Calculated properties

crystal & space group & system & theory & volume [Å³/atom] & experimental value \\
\hline
AlGa₃Sb₃As & Amm2, No. 38 & (001) plane strained biaxially by -1.2% & CHGNet 0.3.0 (machine-learned potential) & 27.9 & - \\
AuMn₃La₂Si₄ & P-4m2, No. 115 & (001) plane strained biaxially by +1.5% & DFT-LDA & 16.9 & - \\
Al₂GaInP₄ & R3m, No. 160 & uniaxial [0001] strain of -0.75% & GFN1-xTB (tight binding) & 22.6 & - \\
SnBaF₆ & R-3, No. 148 & (0001) plane strained biaxially by -0.75% & PET-OMAD-S (machine-learned potential) & 14.4 & - \\
NiCo₂Fe & P4/mmm, No. 123 & uniaxial [100] strain of +2% & DFT-LDA & 10.2 & - \\
Ti₆BSi₂ & P-62m, No. 189 & (0001) plane strained biaxially by +1.6% & DFT (PBE) & 15.0 & unstrained Ti6BSi2 (P-62m): volume 14.86 Å³/atom (diffraction) \\
WMoN2 & P3m1 & -0.75% biaxial strain in the (0001) plane & DFT (PBE) & 10.1 & - \\
MgCuZn4O6 & P3m1 & +1.5% biaxial strain in the (0001) plane & MACE-MPA-0 (machine-learned potential) & 12.4 & - \\
AlGa₃In₃Sb₇ & R3m, No. 160 & - & PET-MAD-S 1.6+D3(BJ) (machine-learned potential) & 31.1 & - \\
Re₂AuCuO₈ & I-4, No. 82 & - & DFT (PBEsol) & 12.9 & - \\
Ta₃NbO₈ & P4/mmm, No. 123 & - & DFT (PBE) & 10.5 & - \\
AlGaP₂ & R3m, No. 160 & - & r2SCAN+rVV10 & 20.2 & - \\
C15 Al₂Ca & Fd-3m, No. 227 & (001) plane strained biaxially by +2% & PET-OMAD-S (machine-learned potential) & 21.5 & unstrained Al2Ca (Fd-3m): volume 21.49 Å³/atom (diffraction) \\
SnGeSi₆ & Amm2, No. 38 & uniaxial [010] strain of -1.6% & PET-MAD-S 1.6 (machine-learned potential) & 22.0 & - \\
SnZnSc₂O₆ & P-6m2, No. 187 & - & MACE-MPA-0 (machine-learned potential) & 12.5 & - \\
TiSi₂O₆ & C2, No. 5 & - & rigid-ion Morse (force field) & 14.4 & - \\
Sr3Hf2NbO9 & P-3m1 & - & DFT (PBEsol) & 13.5 & - \\
Mg3CdO4 & Pm-3m & - & PET-OMAD-S (machine-learned potential) & 10.6 & - \\
Al₂In₃As₃P₂ & R3m, No. 160 & - & DFT (PBE) & 25.8 & - \\
spinel In₂CdO₄ & - & (110) plane strained biaxially by -1% & RPBE & 15.0 & unstrained In2CdO4 (Fd-3m): volume 13.75 Å³/atom (diffraction) \\
HfTiO4 & I-4m2 & at 5 GPa & DFT (PBE) & 12.5 & - \\
TiO2-II & Pbcn & -0.5% uniaxial strain along [001] & PET-MAD-S 1.6 (machine-learned potential) & 10.2 & unstrained TiO2 (P42/mnm): volume 10.41 Å³/atom (diffraction) \\
SnGeSi4 & P3m1 & -0.75% uniaxial strain along [1-100] & MACE-MPA-0 (machine-learned potential) & 23.1 & - \\
YLuO3 & P3m1 & +0.8% uniaxial strain along [0001] & r2SCAN meta-GGA & 13.1 & - \\
La₂BeSb₂Te & P-6m2, No. 187 & pressure: 6 GPa & r2SCAN+SOC & 34.1 & - \\
Mg3Cd5O8 & Pm & - & DFT-LDA & 14.1 & - \\
Co₆MoTa & P4/mmm, No. 123 & (001) plane strained biaxially by +1.5% & EAM (force field) & 12.3 & - \\
ReSnS₃Se & P3m1, No. 156 & (0001) plane strained biaxially by -0.75% & PBE+D3(BJ) & 20.1 & - \\
Cu₃VTi₂ & P3m1, No. 156 & pressure: 6 GPa & PET-MAD-S 1.6 (machine-learned potential) & 13.1 & - \\
Ga₂RuSc & Fm-3m, No. 225 & - & r2SCAN meta-GGA & 15.3 & - \\
rhombohedral BiAgSe₂ & - & - & PET-MAD-S 1.6 (machine-learned potential) & 24.9 & volume 24.77 Å³/atom (diffraction) \\
AlGa₃N₃Sb & P3m1, No. 156 & - & MACE-MPA-0 (machine-learned potential) & 15.4 & - \\